| formula | symmetry | system | method | result | lab value |
|---|---|---|---|---|---|
| orthorhombic O4 Te3 | Pmmm, no. 47 | at 4 GPa | PBE+D3(BJ) | volume 20 Å³/atom | - |
| orthorhombic Ga2 O5 Si1 | Pnma, no. 62 | - | MACE-MPA-0 (machine-learned potential) | shear modulus (Hill average) 60.47 GPa; Young's modulus (Hill average) 156.3 GPa; Poisson's ratio (Hill average) 0.292; longitudinal speed of sound in a polycrystal 6.853 km/s; transverse speed of sound in a polycrystal 3.712 km/s; elastic Debye temperature 543.1 K | - |
| 1T-PtTe₂ | - | - | LDA | density of states within about 0.2 eV of the Fermi level 0.424 states/eV per atom; Drude plasma energy (mean over directions) 4.884 eV; Drude plasma energy (in the basal plane) 5.054 eV; Drude plasma energy (along c) 4.524 eV; resistivity times mean free path, ρλ (mean over directions) 15.79 10⁻¹⁶ Ω m²; resistivity times mean free path, ρλ (in the basal plane) 15.32 10⁻¹⁶ Ω m² | plasma energy = 3.43 eV (in the basal plane, at 10 K, from infrared reflectivity, on a single crystal), plasma energy = 3.43 eV (in the basal plane, 10 K, Drude-Lorentz fit to infrared conductivity) |
| rhombohedral Bi1 Na1 O2 | R-3m, no. 166 | - | PBE | mean electron mass 0.34 m_e | - |